Na6S5O (P31m) by HSE06@PBE → calculated minimum direct band gap 2.543 eV
Pd3P2S8 (P-3m1), -0.5% biaxial strain parallel to (0001) by PBE+D3(BJ) (remark: without LO-TO splitting) → highest Γ-point phonon frequency 701 cm-1; vs experimental value: unstrained Pd3P2S8 (P-3m1): highest zone-centre phonon 720 cm⁻¹ (Raman)
MoSeTe (R3m), +2% biaxial strain parallel to (0001) by LDA → volume 22.2 Å³/atom
MgGeN2 (P3m1), +2% biaxial strain in the (0001) plane by PBE0 → calculated minimum direct band gap 1.886 eV; vs experimental value: MgGeN2 (Pna21): band gap 4.28 eV (film, optical transmittance)
SiO2 (R32) by rigid-ion Morse (force field) → stiffness matrix element C44 44.64 GPa, ν_H 0.338, longitudinal wave velocity of the polycrystalline aggregate 6.837 km s⁻¹, transverse elastic wave velocity in the polycrystal 3.379 km s⁻¹, elastic Debye temperature θ_D 446.5 K; vs experimental value: SiO2 (amorphous): transverse speed of sound 3.76 km/s; SiO2 (amorphous, fused quartz): longitudinal speed of sound 5968 m/s; SiO2 (amorphous, vitreous): Poisson's ratio 0.17 (298 K); SiO2 (hexagonal, P3121): Debye temperature 602 K (from elastic constants, from elastic data)
HfZrSn2S8 (Pm), +1% biaxial strain parallel to (001) by PET-OMAD-S+D3(BJ) (machine-learned potential) → E(ε) − E(0) 1.396 meV atom⁻¹, direction-averaged in-plane stress σ_ip (positive for tension) 1.047 GPa
CaSrSn2Se6 (Fm-3m) by r²SCAN → formation energy per atom -0.75 eV per atom
Pd2IrNiGe2 (P-6m2) by PBEsol → electronic density of states near the Fermi level (within about 0.2 eV) 0.489 states/eV per atom